First-principles data

| compound | symmetry | system | experimental value | method | calculated band gap [eV] |
|---|---|---|---|---|---|
| Hf3STe3Se2 | P1 | - | - | HSEsol | 0.46 |
| tetragonal PbTiO3 | P4mm, no. 99 | +2.4% shear strain between [100] and [001] | - | PBE0-1/3 | 4.36 |
| InAl3As2Sb2 | R3m, no. 160 | -3% biaxial strain in the (0001) plane | - | DFT-PBEsol | 0.37 |
| BeCd3S4 | I-42m, no. 121 | - | - | evGW0@PBEsol | 2.65 |
| LaNiZnGe | R3m, no. 160 | - | - | HSE12+SOC | 0.00 |
| Fe2AlV | Cmmm | - | - | DFT-HSE06 | 0.00 |
| Ba3LaN4 | I4/mmm, no. 139 | - | - | DFT-HSE06 | 0.00 |
| YSeO3F | P21/m | +1.5% uniaxial strain along [100] | - | evGW0@PBEsol | 6.69 |
| rhombohedral perovskite LaAlO3 | - | -4.5% biaxial strain in the (0001) plane | unstrained LaAlO3 (perovskite, R-3c): band gap 5.6 eV | DFT-HSE06 | 4.81 |
| NbHf2SiC4 | P3m1, no. 156 | - | - | HISS | 0.00 |
| Ti3GeO8 | Pmmm, no. 47 | - | - | DFT-HSE06 | 3.04 |
| SnSi13 | R3m, no. 160 | - | - | r2SCAN+rVV10 | 0.00 |
| BaPdLiIn | R3m, no. 160 | - | - | DFT-HSE06 | 0.00 |
| hexagonal Ga2S3 | P61, no. 169 | +2% biaxial strain in the (0001) plane, other dimensions held | unstrained Ga2S3 (Cc): band gap 2.8 eV | DFT-HSE06 | 2.88 |
| Ca2Na2SeTeF2 | P4mm | - | - | DFT-HSE06 | 2.36 |
| NbPdGe | P-62m | - | - | LDA (VWN) | 0.00 |
| Cu | Fm-3m, no. 225 | -1% uniaxial strain along [110] | unstrained Cu (Fm-3m): band gap 0 eV (a metal, no gap) | HISS | 0.00 |
| Fe4AlGaB4 | C2/m, no. 12 | - | - | r2SCAN+SOC | 0.00 |
| BaMgNF | P4/nmm, no. 129 | - | - | N12-SX | 3.55 |
| PRhF6 | R-3, no. 148 | - | - | HISS | 4.45 |
| InAlP2 | Pmn21, no. 31 | - | In0.5Al0.5P (zincblende random alloy, F-43m): smallest direct gap 2.6 eV (film, low-temperature optical absorption) | RS-DDH | 2.25 |
| NaZr2BiTe2 | R-3m, no. 166 | at 4.5 GPa | - | DFT-HSE06 | 0.00 |
| CaCu2SiS4 | I-42m, no. 121 | - | - | optB88-vdW | 1.84 |
| IrPdO4 | Cmmm, no. 65 | +0.75% biaxial strain in the (001) plane | - | MS2 | 0.00 |
| AgYSSe | R3m, no. 160 | - | - | HISS | 3.16 |
| zinc-blende CdS | F-43m | - | band gap 2.41 eV (cubic) | rMGGAC | 2.15 |
| NiAlAs | F-43m, no. 216 | - | - | DFT-HSE06 | 0.00 |
| Ga4BAs5 | I-4 | - | - | DFT-HSE06 | 1.86 |
| ScGaZnO4 | R3m, no. 160 | -0.75% biaxial strain in the (0001) plane | - | DFT-HSE06 | 4.20 |
| La2PtNiB2N2 | P-4m2, no. 115 | - | - | DFT-HSE06 | 0.00 |
| RbYSe2 | R-3m, no. 166 | on the lattice of RbScSe2 | - | WC | 1.38 |
| Sr2TeCl2 | P-3m1, no. 164 | - | - | r2SCAN+rVV10 | 3.38 |